1. tetragonal Ga2MgSe4 [P-42m, #111], on the lattice of MgAl2Se4: DFT (PBEsol) theoretical band gap 1.22 eV [experimental value: unstrained Ga2MgSe4 (defect chalcopyrite-like, tetragonal, I-4): band gap 2.96 eV (powder, 300 K, UV-Vis-NIR diffuse reflectance)]
2. rhombohedral Cd2SSe4Zn3 [R3m, #160], -4.5% biaxial strain in the (11-20) plane: DFT (PBEsol) energy relative to the unstrained cell 30.93 meV/atom, mean in-plane stress, positive in tension -4.508 GPa